Calculated properties

r²SCAN run on RuCoNi2 (F-43m), using the MnCoNi2 cell parameters finished: density of states within about 0.2 eV of the Fermi level = 0.863 states/eV per atom, mean Fermi velocity = 2.349 10⁵ m/s, spin polarisation near the Fermi level = -55.29 %, largest spin moment on one atom = 2.063 μB
PBEsol run on NbMo2CN2 (P3m1) finished: density of states within about 0.2 eV of the Fermi level = 0.330 states/eV per atom
r²SCAN run on TaRhCo2 (P4/mmm) finished: density of states within about 0.2 eV of the Fermi level = 0.651 states/eV per atom, mean Fermi velocity = 3.564 10⁵ m/s
PBE run on titanium nickelide (Pm-3m), using the TiPt cell parameters finished: density of states within about 0.2 eV of the Fermi level = 1.674 states/eV per atom, mean Fermi velocity = 2.870 10⁵ m/s, largest spin moment on one atom = 0.000 μB
PBEsol run on gallium(III) antimonide (I-4m2), -2.25% strain along [110], no Poisson relaxation finished: density of states within about 0.2 eV of the Fermi level = 0.387 states/eV per atom, mean Fermi velocity = 12.15 10⁵ m/s, uniaxial stress, positive in tension = -3.060 GPa
r²SCAN run on iron palladium (R-3m), external pressure of 1.5 GPa finished: density of states within about 0.2 eV of the Fermi level = 0.811 states/eV per atom, mean Fermi velocity = 4.121 10⁵ m/s, spin polarisation near the Fermi level = -68.48 %, largest spin moment on one atom = 3.089 μB [expt.: FePd (P4/mmm) at ambient pressure: ordered moment 3.01 μB (for Fe, extrapolated from room temperature to 0 K, by neutron diffraction)]
LDA run on MoPt2-type VNi2, under uniaxial strain of -2% in the [100] direction finished: density of states within about 0.2 eV of the Fermi level = 0.784 states/eV per atom, mean Fermi velocity = 3.849 10⁵ m/s
PBEsol run on Pd (Fm-3m) finished: density of states within about 0.2 eV of the Fermi level = 2.148 states/eV per atom, mean Fermi velocity = 2.949 10⁵ m/s
PBE run on Y2CrMnO6 (P-6m2), +2.4% (10-10) biaxial strain finished: density of states within about 0.2 eV of the Fermi level = 0.239 states/eV per atom, spin polarisation near the Fermi level = 100 %, largest spin moment on one atom = 3.637 μB, energy relative to the unstrained cell = 9.778 meV/atom, mean in-plane stress, positive in tension = 5.151 GPa
r²SCAN+rVV10 run on Ga4C (P-43m) finished: density of states within about 0.2 eV of the Fermi level = 0.311 states/eV per atom
r²SCAN run on ordered NbS1.5Te0.5 (P3m1) finished: density of states within about 0.2 eV of the Fermi level = 0.908 states/eV per atom
PBE run on TiNbN2 (P-6m2) finished: density of states within about 0.2 eV of the Fermi level = 0.609 states/eV per atom, mean Fermi velocity = 2.430 10⁵ m/s